How well do first-principles methods describe C4H10I3NZr (P-1)?

Volume. Calculations give 14.6 Å³/atom with r2SCAN+rVV10. Measurements give 15.13 Å³/atom (223 K, diffraction).